Calculated properties

PBE run on TiWO₅(100) surface [#31], d_slab = 9.5 Å finished: ionisation energy = 6.58 eV
PBEsol run on ordered Ga₀.₅Sc₀.₅N(112̄0) surface [#160], d_slab = 5.0 Å finished: ionisation energy = 4.31 eV
LAK run on ordered AlTe₀.₅Se₀.₅, atomically thin sheet (remark: doubtful) finished: ionisation energy = 5.79 eV
PBEsol run on MgZnO2 [P3m1], (11-20) surface, 6.6 Å film finished: ionisation energy = 5.53 eV
PBEsol run on chalcostibite CuSbS₂(100) surface, d_slab = 6.0 Å finished: ionisation energy = 5.01 eV [lab value: CuSbS2 (Pnma): ionisation energy = 4.98 eV (thermally treated, after in vacuo surface cleaning, residual Na and oxide, XPS)]
LDA run on WS₂, V_W⁰ in a sheet, 36 atoms per supercell finished: ionisation energy = 5.73 eV
PBE run on zinc blende CdS(110) surface [#216], d_slab = 8.4 Å finished: ionisation energy = 6.01 eV [lab value: CdS (phase not stated): ionisation energy = 6.7 eV (single crystal, (110) face, 1x1 surface)]
PBE run on Ca₂NCl(112̄0) surface [#166], d_slab = 5.4 Å finished: ionisation energy = 2.04 eV
PBEsol run on ordered Mg₀.₂₅Zn₀.₇₅O(010) surface [#8], d_slab = 6.5 Å finished: ionisation energy = 5.93 eV
r2SCAN run on HfSSe, atomically thin sheet (remark: doubtful) finished: ionisation energy = 6.11 eV
LDA run on CdTe(110) surface, d_slab = 9.4 Å finished: ionisation energy = 5.53 eV [lab value: ionisation energy = 5.78 eV ((110) face)]
HSE06@PBE run on monoclinic InSe [#12], atomically thin sheet, 1 layer thick finished: ionisation energy = 5.79 eV